When trigonal K₂AgCl₃ (potassium silver chloride) in P3̄m1, trigonal is calculated with GGA-PBEsol, the ΔEf is -1.44 eV per atom.
We ran GGA-PBE on D03 Fe₃Ge and found that its net spin moment is 1.36 μB/atom. Measurements on it find a saturation moment per atom of 1.323 μB (saturation magnetisation).
We ran MS2 on a nanosheet of CrSSe (on the lattice of VSSe) and found that its N(E) within ~0.2 eV of EF is 0.497 states/eV per atom, its spin polarization around the Fermi energy is 68.72 % and its maximum site-projected spin moment is 2.404 Bohr magnetons.
We ran GGA-PBEsol on tetragonal Sr₂ZrRuO₆ (strontium zirconium ruthenium oxide) in I4/m, tetragonal (+2% biaxial strain in the (001) plane) and found that its atomic volume is 13.2 Å³/atom.
We ran GGA-PBE on hexagonal intermetallic TiGa₂ in P6/mmm, hexagonal and found that its ρ × λ (directional average) is 12.22 10⁻¹⁶ Ω m², its in-plane ρλ product is 14.22 10⁻¹⁶ Ω m² and its ρλ along the c-axis is 9.534 10⁻¹⁶ Ω m².
We ran r²SCAN on orthorhombic ordered Ta₀.₇₅Nb₀.₂₅C in Cmmm, orthorhombic (remark: doubtful: it includes the strain energy of another functional's geometry) and found that its configurational energy (I4/mmm ordering taken as zero) is -0.863 meV per atom.
We ran DFT-LDA on cubic PdSe (palladium selenide) in F4̄3m, cubic (remark: doubtful: it includes the strain energy of another functional's geometry) and found that its relative total energy (P42/m phase taken as zero) is 256.4 meV per atom.
When tetragonal Sr₂ZrTiO₆ (strontium zirconium titanium oxide) in P4/mmm, tetragonal is calculated with GGA-PBEsol, the atomic volume is 12.9 Å³/atom.
When skutterudite IrSb₃ (-2.4% uniaxial strain along [111]) is calculated with SevenNet-0 (machine-learned potential) (remark: without LO-TO splitting), the highest-frequency Γ mode without LO–TO splitting is 178 cm^-1.
We ran PW91 on rhombohedral AlP₂Sb in R3m, rhombohedral (remark: doubtful) and found that its N(E) within ~0.2 eV of EF is 0.093 states/eV per atom.
We ran WC on C in Fd-3m (at 3 GPa) and found that its theoretical band gap is 4.08 eV. In the lab, C (diamond, Fd-3m) at ambient pressure shows a band gap of 5.3 eV (0 K).
We ran SevenNet-0 (machine-learned potential) on tetragonal Ba₆ZrSnO₂ (barium zirconium tin oxide) in P4/mmm, tetragonal and found that its elastic stiffness constant C44 is 13.57 GPa, its νH is 0.349, its polycrystalline longitudinal sound velocity is 3.367 km/s, its polycrystalline transverse sound velocity is 1.623 km/s and its Debye characteristic temperature from elastic data is 166.6 K.
When monoclinic intermetallic PdAu₄ in C2/m, monoclinic (-1.5% biaxial strain in the (010) plane) is calculated with GGA-PBEsol, the atomic volume is 16.3 Å³/atom.
When Ga3AlAs4 in Cm (-0.5% biaxial strain in the (001) plane) is calculated with HSE06@PBE, the theoretical band gap is 1.52 eV. Experiment gives Ga0.75Al0.25As (alloy, F-43m) a band gap of 1.81 eV (film, 300 K, direct, reflectivity).
We ran GGA-PBEsol on monoclinic ordered Ge₁.₅Si₁.₅N₄ in C2, monoclinic (-1% biaxial strain in the (100) plane) and found that its electron band mass is 0.39 m_e.
When rhombohedral ordered AlP₀.₅Sb₀.₅ in R3m, rhombohedral (at 2 GPa) is calculated with HSE, the theoretical lowest direct bandgap is 1.192 eV.
We ran PET-MAD-S 1.6 (machine-learned potential) on Ni4GeSi in Pmn21 (+1% uniaxial strain along [010]) and found that its atomic volume is 11.1 Å³/atom.
We ran HSE on MnZnS2 in Cm (-2% biaxial strain in the (010) plane) and found that its theoretical band gap is 3.29 eV.
When rock-salt TiN in Fm-3m is calculated with CHGNet 0.3.0 (machine-learned potential), the bulk modulus B is 252 GPa. In experiments on it, the bulk modulus is 292 GPa.
We ran GGA-PBEsol on ferruccite (NaBF4) in Cmcm (+1.2% shear strain between [010] and [001]) and found that its E_strain is 0.084 meV per atom and its shear stress is 0.163 GPa.
We ran HSE06@PBE on paraelectric LiNbO₃ and found that its theoretical band gap is 4.54 eV. When LiNbO3 (trigonal, R3c) is measured, the band gap is 4.2 eV (single crystal).
When tetragonal SrGa₂TiO₆ (strontium gallium titanium oxide) in P4/mmm, tetragonal is calculated with r²SCAN, the ΔEf is -2.12 eV per atom.
We ran PET-OMat-S (machine-learned potential) on cubic intermetallic TaZn₃ in Pm3̄m, cubic and found that its atomic volume is 15.1 Å³/atom.
When tetragonal CdCl₂ (cadmium chloride) in P4̄m2, tetragonal is calculated with GGA-PBE (remark: doubtful: it includes the strain energy of another functional's geometry), the relative total energy (R3̄m phase taken as zero) is 49.21 meV per atom.
When SrTiO3 in Pm-3m (on the lattice of SrSnO3) is calculated with AM05, the electron band mass is 0.61 m_e. Measurements on SrTiO3 (Pm-3m) find an electron mass of 1.5 mₑ (a cyclotron mass, at a low temperature, by quantum oscillations, on electron-doped single crystals).
We ran DFT-LDA on tetragonal Ga₂NP in P4̄m2, tetragonal and found that its ΔEf is -0.42 eV per atom.
When monoclinic CdZnW₂O₈ (cadmium zinc tungsten oxide) in P2, monoclinic (+1.5% biaxial strain in the (100) plane) is calculated with PET-OMat-S (machine-learned potential), the E_strain is 3.345 meV per atom and the direction-averaged in-plane stress σip (positive for tension) is 2.841 GPa.
When monoclinic HfO₆Si₂ in C2, monoclinic is calculated with PET-OMAD-S (machine-learned potential), the atomic volume is 15.5 Å³/atom.
We ran GGA-PBEsol on tetragonal Sr₂ZrSnO₆ (strontium zirconium tin oxide) in I4/m, tetragonal and found that its electron band mass is 0.51 m_e.
We ran MACE-MPA-0 (machine-learned potential) on tetragonal KLaZr₂O₆ (potassium lanthanum zirconium oxide) in I4̄2m, tetragonal (+1.5% biaxial strain in the (100) plane) and found that its E_strain is 5.324 meV per atom and its direction-averaged in-plane stress σip (positive for tension) is 3.878 GPa.
When Bi4S3Te3 in C2/m is calculated with DFT-LDA (remark: doubtful: it includes the strain energy of another functional's geometry), the ΔEf is -0.24 eV per atom.
When InLiO in P4/mmm is calculated with GGA-PBEsol, the N(E) within ~0.4 eV of EF is 0.164 states/eV per atom.